Calculated properties

Ge2CO6 (C2), on the lattice of Si2CO6
functional: PBE+rVV10L
computed smallest direct gap: 3.854 eV

Mg2TiGeO6 (R3), at 5 GPa
functional: r2SCAN
computed smallest direct gap: 3.881 eV

rock-salt BrNa (Fm-3m), external pressure of 6 GPa
functional: GW (G0W0@LDA)
computed smallest direct gap: 7.160 eV
measured: BrNa (Fm-3m) at ambient pressure: band gap = 7.1 eV

GeSi14Sn (P-42m), uniaxially strained by +3% along [001]
functional: PBE
computed smallest direct gap: 0.236 eV

Bi2SeTe (P3m1), +2% isotropic strain within the (0001) plane
functional: HSE06@PBE
remark: doubtful: the step to a band edge, which was taken from another method's bands, may not hold here
computed smallest direct gap: 0.365 eV

Cu3LiO2 (R-3m), external pressure of 2.5 GPa
functional: BLYP
computed smallest direct gap: 1.461 eV

Li2MoO6Ti (R3)
functional: PBE
computed smallest direct gap: 3.181 eV

InGa3Al2As6 (P3m1)
functional: r2SCAN
computed smallest direct gap: 0.744 eV

In3AlN4 (R3m)
functional: PBE
remark: doubtful: the gap is so narrow that the bands may be crossed or inverted
computed smallest direct gap: 0.027 eV

SSe3Sn4 (P4/mmm)
functional: vdW-DF
remark: doubtful: the gap is so narrow that the bands may be crossed or inverted
computed smallest direct gap: 0.047 eV
measured: SSe3Sn4 (alloy, Pnma): band gap = 0.99 eV (77 K)

MoSeTe (P-6m2)
functional: HSE06
computed smallest direct gap: 1.066 eV

Ba2O6PaY (Fm-3m), external pressure of 5 GPa
functional: HSE06
computed smallest direct gap: 5.685 eV

CGe (P3m1), -4.5% isotropic strain within the (0001) plane
functional: GW (G0W0@PBEsol)
computed smallest direct gap: 4.153 eV

MgZn2O3 (P63mc)
functional: PBE0@PBE
computed smallest direct gap: 3.938 eV
measured: MgZn2O3 (alloy, P63mc): band gap = 3.99 eV (film, optical transmission)

cubic CsO4Cl (F-43m), +1.6% biaxial strain in the (001) plane
functional: PW91
computed smallest direct gap: 5.120 eV

MoS2Se2W, two-dimensional (2D) nanosheet
functional: PBEsol
computed smallest direct gap: 1.573 eV